Calculated properties

Formula & Symmetry & Case & observed & Method & Remark & Result \\
\hline
tetragonal V$_2$NbNi & P4/mmm & - & - & DFT-PBEsol & - & elastic Debye temperature 323.0 K \\
monoclinic SrAs$_2$ & P2$_1$/m & - & - & DFT-PBEsol & - & density of states within about 0.2 eV of the Fermi level 0.160 states/eV per atom \\
tetragonal TaNbMo$_2$ & P4/mmm & - & - & RPA@r2SCAN & - & formation energy -0.15 eV per atom \\
orthorhombic Mg$_7$HgO$_8$ & Cmmm & - & - & WC & - & hole mass (harmonic mean over directions) 1.367 m_e \\
NbIr & P4/mmm & -0.8% biaxial strain in the (110) plane & unstrained NbIr (phase not stated): band gap = 0 eV (a metal, no gap) & DFT-HSE06 & - & calculated band gap 0.00 eV \\
lanthanum bismuth scandium oxide LaBiSc2O6 & R3, rhombohedral & keeping the LaBiAl2O6 lattice & - & DFT-HSE06 & - & lowest optical phonon at the zone centre (negative if imaginary) 70.64 cm⁻¹ \\
InAl4PSb4 & I-4 & - & - & BEEF-vdW & - & volume 29.3 Å³ per atom \\
hexagonal AgCuGa$_2$O$_4$ & P$\bar{6}$m2 & - & - & mBEEF & - & formation energy -1.47 eV per atom \\
ZnAsP & C2 & - & - & DFT-PBEsol & - & volume 19.3 Å³ per atom \\
tetragonal K$_2$CaCdSb$_2$ & P$\bar{4}$m2 & +2.4% [100] uniaxial strain, lateral dimensions fixed & - & AM05 & - & energy relative to the unstrained cell 2.561 meV/atom; uniaxial stress, positive in tension 1.027 GPa \\
triclinic Rb$_2$In$_2$SiGe$_3$O$_{12}$ & P1 & - & - & DFT-r2SCAN & - & mean electron effective mass 0.35 electron masses \\
hexagonal Mg$_2$CaBN$_3$ & P6$_3$/mmc & (0001) plane strained biaxially by -1% & - & DFT-r2SCAN & - & energy relative to the unstrained cell 1.744 meV/atom; mean in-plane stress, positive in tension -2.001 GPa \\
Pb2AcNaSe4 & No. 139 & - & - & DFT-r2SCAN & - & hole mass (harmonic mean over directions) 0.166 m_e; highest zone-centre vibration of the computed cell 149.2 cm⁻¹ \\
rhombohedral YOF & - & - & band gap = 7.2 eV (powder) & r2SCANh & - & calculated band gap 6.38 eV \\
trigonal KLiBe$_2$Bi$_2$ & P$\bar{3}$m1 & - & - & mBEEF & - & hole mass (harmonic mean over directions) 0.165 m_e \\
triclinic CuAlCOCl$_4$ & P$\bar{1}$ & uniaxially strained by +0.5% along [100] & unstrained CuAlCOCl4 (P-1): volume = 24.41 Å³/atom (298 K, diffraction) & r2SCAN+D3(BJ) & - & volume 23.0 Å³ per atom \\
CuIn & P63/mmc & -3% uniaxial strain along [1-100] & - & MACE-MPA-0 (machine-learned potential) & without LO-TO splitting & highest zone-center phonon frequency 202 cm⁻¹ \\
orthorhombic Ca$_2$Au$_3$Ga & Pmm2 & - & - & DFT-HSE06 & - & calculated band gap 0.00 eV \\
cubic MnNiPtAl & F$\bar{4}$3m & - & - & DFT-PBEsol & without LO-TO splitting & highest zone-center phonon frequency 294 cm⁻¹ \\
monoclinic AlB$_5$P$_5$As & Pm & uniaxially strained by +1% along [010] & - & HISS & - & volume 13.2 Å³ per atom \\
tetragonal NaMnSb & P4/nmm & uniaxially strained by -1% along [100] & unstrained NaMnSb (Cu2Sb type, P4/nmm): a = 4.478, c = 7.557 Å, density = 4.39 g/cm³ (measured density) & DFT-HSE06 & - & lattice constant c 7.228 Å; density 4.088 g/cm³; mean distance to the nearest neighbour 2.929 Å; shortest distance from Mn to its first shell of neighbours 2.822 Å; longest distance from Mn to its first shell of neighbours 2.835 Å; mean transverse strain 0.202 % \\
IrRh & Pmmn & - & - & DFT-HSE06 & - & volume 13.7 Å³ per atom \\
monoclinic Ge$_2$PN$_3$ & P2$_1$ & - & - & SCAN+rVV10 & - & calculated band gap 0.73 eV \\
monoclinic MgLa$_2$ZrO$_6$ & C2/m & - & - & DFT-r2SCAN & - & volume 13.2 Å³ per atom \\